First-principles data

| formula | space group | system | functional | remark | theoretical direct gap E_g,dir [eV] | experiment |
|---|---|---|---|---|---|---|
| (112̄0)-oriented ordered HgSe₀.₅Te₀.₅ surface | P3m1 | 9.1 Å film | HSEsol | - | 1.297 | - |
| GeBi₂Te₄ | R3̄m | free-standing 2D crystal, 2 layers | vdW-DF-C09 | - | 0.638 | bulk GeBi2Te4 (trigonal, R-3m): band gap 0.19 eV |
| ordered Sn₀.₇₅Ge₀.₂₅O | P2₁ | free-standing 2D crystal, 1 layer | PBE0@PBE | - | 4.033 | - |
| stishovite (SiO2) | P42/mnm | (110) surface, 8.9 Å film | HSE06@PBE | - | 5.544 | bulk SiO2 (P42/mnm): optical gap 8.75 eV (single crystal, 290 K, optical absorption threshold) |
| 3R-MoS₂ | - | free-standing 2D crystal, 2 layers | DFT (LDA) | - | 1.680 | - |
| Mg3Zn2O5 | C2/m | (100) surface, 4.3 Å film | DFT-PBE | doubtful: the gap is so narrow that the bands may be crossed or inverted | 0.041 | - |
| (010)-oriented LaTaO₄ surface | Cmc2₁ | 22.0 Å film | DFT-PBE | - | 3.355 | - |
| (100)-oriented InGaAlN₃ surface | P2₁ | 9.8 Å film | HSE06@PBE | - | 2.570 | - |